Simulation summary

tetragonal Rh3Ru(100) surface [I4/mmm] (9.4 Å film) was studied in r2SCAN, where its work function equals 5.0 eV.

Within HSE12s, a neutral Hf vacancy defect (VHf) in tetragonal ordered Hf0.2Ti0.8C [I4/m] (40-atom cell) is found to have an electronic density of states near the Fermi level (within about 0.4 eV) of 0.159 states/eV per atom.

A neutral Al vacancy defect (VAl) (site 3 of 4) in monoclinic ordered Sc0.5Al0.5N [Pm] (32-atom cell) was studied in OFR2 (remark: doubtful: the cell, or its vacuum, may be too small for this result), where its total spin moment ms of the cell equals 1 μ_B and its max. atomic spin moment ms equals 0.286 μ_B.

Pb on the In site (PbIn) (6-fold site) in trigonal In3Pd2 [P-3m1] (5.56% Pb) was studied in HSE06, where its electronic density of states near the Fermi level (within about 0.4 eV) equals 0.239 states/eV per atom.

Si substituting for O in RuO2 [Pa-3] (3.12% Si) was studied in HISS, where its electronic density of states near the Fermi level (within about 0.4 eV) equals 0.193 states/eV per atom.

N on the O site (NO) (site 1 of 2) in six-layer hexagonal barium ruthenate (1 in 18) was studied in optB88-vdW, where its electronic density of states near the Fermi level (within about 0.4 eV) equals 0.633 states/eV per atom.

monoclinic FeIr2(001) surface [C2/m] (12.1 Å film) was studied in r2SCAN (remark: not the ground state), where its work function equals 5.2 eV.

Within r2SCAN, the (010) surface of Rh5Si3 [Pbam] (10.1 Å film) is found to have a mean NN distance of 2.361 Å, a film thickness (nucleus to nucleus) of 9.223 Å and a shortest interatomic distance of 2.300 Å.

Within PBEsol, a neutral native Br interstitial (Br_i) in hexagonal cesium magnesium tribromide [P63/mmc] (30-atom cell) is found to have a calculated largest Eg near the Fermi energy of 2.607 eV and a calculated HOMO-LUMO energy gap ΔEHL of 0.495 eV.

Within HISS, a 2D form of monoclinic Ga3In3SSe5 [Cm] (2 layers) is found to have a calculated Eg (direct) of 2.474 eV.

The (0001) surface of Ta5Mo2 [R-3m] (13.0 Å film) was studied in r2SCAN, where its work function equals 3.6 eV.

Within r2SCAN, Y substituting for Nb in WC-type NbN [P-6m2] (1 in 18) is found to have an electronic density of states near the Fermi level (within about 0.4 eV) of 0.258 states/eV per atom.

Within r2SCAN, Li on the Ga site (LiGa) in monoclinic Ca2Cu3Ga2 [C2/m] (1 in 8) is found to have a lattice parameter a of 10.75 Å, a unit-cell parameter b of 3.997 Å, a lattice constant c of 6.937 Å, an average nearest-neighbor distance at the 5-coordinate dopant site of 2.512 Å and a change in cell volume per atom of 0.111 %.

Within r2SCAN, trigonal Co12Nb2TaW [P3m1] is found to have an electronic density of states near the Fermi level (within about 0.4 eV) of 0.839 states/eV per atom.

A neutral S vacancy defect (VS) (next to 3 W) in hexagonal NbS4Se4W3 [P-6m2] (36-atom cell, from the pure elements) was studied in LDA (remark: doubtful: it includes the strain energy of another functional's geometry), where its formation energy equals 4.2 eV.

A neutral Ge vacancy defect (VGe) (site 4 of 5) in orthorhombic Ge11Sn [C222] (24-atom cell) was studied in PBEsol, where its electronic density of states near the Fermi level (within about 0.4 eV) equals 0.284 states/eV per atom.

orthorhombic Ca2LaRh(110) surface [Cmcm] (7.5 Å film) was studied in r2SCAN, where its calculated Eg equals 0.0 eV.

Within DD-RSH-CAM, As substituting for Se in MgAl2Se4 [I-4] (1 in 20) is found to have a calculated HOMO-LUMO energy gap ΔEHL of 2.468 eV, a total spin moment ms of the cell of 1 μ_B and a max. atomic spin moment ms of 0.428 μ_B.

Within r2SCAN+rVV10, a neutral Si vacancy defect (VSi) in rhombohedral Fe2LaSi [R3m] (32-atom cell, from the pure elements) is found to have a formation energy of 3.4 eV.

The (010) surface of TiRu3P2 [Pmc21] (20.4 Å film) was studied in PBEsol, where its specific surface energy equals 2.5 J m⁻².

Within r2SCAN, cubic thulium antimonide [Fm-3m] is found to have a volume of 30 Å³/atom. In the lab, it shows a volume of 28.14 Å³/atom (diffraction).

monoclinic As2BiCa4Mg2Sb [Cm] was studied in PET-OMAD-S+D3(BJ) (machine-learned potential), where its incompressibility equals 43 GPa.

monoclinic BaBiClSr [Cm] was studied in HSE06, where its volume equals 39 Å³/atom.

trigonal CsIO6Ti(11-20) surface [P312] (7.8 Å film) was studied in r2SCAN+D3(BJ), where its calculated Eg equals 2.5 eV.